Simulation summary

MS-PBEl run on AlZr3 (space group P-6m2) finished: V/N = 22 Å³/atom; vs experiment: AlZr3 (Pm-3m): volume = 21.18 Å³/atom (diffraction)
r2SCAN run on IrSiSe (space group P2_1/c) finished: V/N = 17 Å³/atom
vdW-DF3-opt2 run on SnSe (space group Fmm2), at 1 GPa finished: V/N = 28 Å³/atom; vs experiment: SnSe (Fm-3m) at ambient pressure: volume = 27.27 Å³/atom (diffraction)
SOGGA run on Fe2C (space group I4/mcm) finished: V/N = 8 Å³/atom
SG4 run on ZrCu4ZnAl2 (space group P4/mmm) finished: V/N = 14 Å³/atom
r2SCAN+SOC run on TlAgSe (space group P4/nmm) finished: V/N = 26 Å³/atom; vs experiment: TlAgSe (Pnma): volume = 25.11 Å³/atom (diffraction)
r2SCAN run on BeCuF4 (space group P21/c) finished: V/N = 9 Å³/atom
r2SCAN run on RuAg (space group P3m1) finished: V/N = 15 Å³/atom
PET-MAD-S 1.6+D3(BJ) (machine-learned potential) run on Cu2CdSiSSe3 (space group Cm), -0.8% uniaxial strain along [100] finished: V/N = 21 Å³/atom
PET-OMAD-S (machine-learned potential) run on Mo2RhAl (space group P4/mmm) finished: V/N = 15 Å³/atom
LDA run on CaGe4O9 (space group C2), +0.5% biaxial strain in the (010) plane finished: V/N = 12 Å³/atom
PET-MAD-S 1.6 (machine-learned potential) run on CdSe (space group R3m), -1% uniaxial strain along [1-100] finished: V/N = 29 Å³/atom; vs experiment: unstrained CdSe (P63mc): volume = 28.05 Å³/atom (diffraction)
HSE12s+SOC run on LaAu5Zn (space group I-4m2) finished: V/N = 20 Å³/atom
LDA run on Rb4Au4Se2TeS (space group Imm2) finished: V/N = 30 Å³/atom
AM05 run on CaAgCuSi2 (space group I-4m2) finished: V/N = 17 Å³/atom
r2SCAN+SOC run on LaLiSTe (space group R-3m), -0.75% biaxial strain in the (10-10) plane finished: V/N = 28 Å³/atom